Calculations on Al$_3$P$_2$As (100) (Imm2) (film 5.9 angstroms in thickness) with PBE+D3(BJ) yield a calculated lowest direct band-gap energy E$_{dir}$ of 0.504 eV.
Calculations on monoclinic gallium oxide (100) (film 18.2 angstroms in thickness) with HSE06@PBE yield a calculated lowest direct band-gap energy E$_{dir}$ of 3.652 eV. Experimentally, bulk Ga2O3 (β, C2/m) has a smallest direct gap of 4.9 eV (ARPES).
With HSE06@PBE, we obtain for a free-standing 2D crystal of SnGeSSe (P2$_1$/m) (number of layers: 1) a calculated lowest direct band-gap energy E$_{dir}$ of 1.774 eV.
Calculations on a sheet of GeSi3H (with Br for the outermost H) with r2SCAN yield a calculated lowest direct band-gap energy E$_{dir}$ of 0.754 eV.
Calculations on a sheet of CdI2-type MgBr2 (P-3m1) (4 layers) with HSE06@PBE yield a calculated lowest direct band-gap energy E$_{dir}$ of 5.758 eV. Measurements on bulk MgBr2 (P-3m1) find a band gap of 8.2 eV.
Calculations on Al$_4$GaP$_3$As$_2$ (100) (Imm2) (film 5.9 angstroms in thickness) with PBE yield a calculated lowest direct band-gap energy E$_{dir}$ of 0.631 eV.
Calculations on sellaite (magnesium fluoride) with PBE yield a calculated lowest direct band-gap energy E$_{dir}$ of 7.046 eV. In experiments on it, the band gap is 12.4 eV (reflectance).
Calculations on Mg$_2$BaP$_2$ (11$\bar{2}$0) (P$\bar{3}$m1) (film 6.6 angstroms in thickness) with PBE0@PBE yield a calculated lowest direct band-gap energy E$_{dir}$ of 2.491 eV.